At the PBEsol level, Ba<sub>Cs</sub> in CsFe<sub>2</sub>SiAs [I4mm, tetragonal] (1 out of 5) shows an a of 3.704 Å, a cell length c of 14.79 Å, a mean distance between the dopant and its 12 nearest neighbours of 3.575 Å and a per-atom volume change ΔV/V<sub>0</sub> of -2.229 %.
At the PBEsol level, Zr<sub>Ti</sub> in TiMo<sub>2</sub> [Fmmm, orthorhombic] (with 8.33% zirconium) shows an a of 3.134 Å, a length of lattice vector b of 4.521 Å, a cell length c of 13.16 Å, a mean distance between the dopant and its 8 nearest neighbours of 2.769 Å and a per-atom volume change ΔV/V<sub>0</sub> of 0.908 %.
According to PBE, Fe<sub>Rh</sub> (8-fold site) in Ru<sub>2</sub>Rh<sub>3</sub>CoAl<sub>6</sub> [Pmmm, orthorhombic] (with 8.33% iron) has an a of 3.003 Å, a length of lattice vector b of 4.192 Å, a cell length c of 12.57 Å, a mean distance between the dopant and its 8 nearest neighbours of 2.580 Å and a per-atom volume change ΔV/V<sub>0</sub> of -0.299 %.
According to PBE, GaAl<sub>3</sub>O<sub>6</sub> [R-3, rhombohedral] has an a of 4.928 Å and a cell length c of 13.69 Å.
According to PBEsol, BaSi [Cmcm] has an a of 4.975 Å, a length of lattice vector b of 11.95 Å, a cell length c of 4.089 Å, a mass density of 4.521 g/cm^3, a mean nearest-neighbor separation of 2.920 Å and a separation of the closest pair of atoms of 2.472 Å. When it is measured, a = 5.028, b = 11.929, c = 4.131 Å (diffraction, on the paper's own axes) and the density is 4.433 g/cm³ (X-ray).
At the r2SCAN level, In<sub>Sn</sub> (site 1 of 5) in SnGe [Imm2, orthorhombic] (with 20% indium) shows an a of 4.191 Å, a length of lattice vector b of 4.328 Å, a cell length c of 31.68 Å, a mean distance between the dopant and its 4 nearest neighbours of 2.750 Å and a per-atom volume change ΔV/V<sub>0</sub> of -0.507 %.
According to PBE, N<sub>O</sub> in Ba<sub>2</sub>ZrTiO<sub>6</sub> [Fm-3m, cubic] (with 8.33% nitrogen) has an a of 8.284 Å, a mean distance between the dopant and its 2 nearest neighbours of 2.108 Å and a per-atom volume change ΔV/V<sub>0</sub> of 1.228 %.
According to r2SCAN, AlSc<sub>2</sub>InN<sub>4</sub> [P2/m, monoclinic] has an a of 5.487 Å, a length of lattice vector b of 3.169 Å, a cell length c of 5.382 Å, a mass density of 5.418 g/cm^3, a mean nearest-neighbor separation of 2.185 Å and an average distance d<sub>avg</sub> from Al to the 6 nearest atoms of 2.163 Å.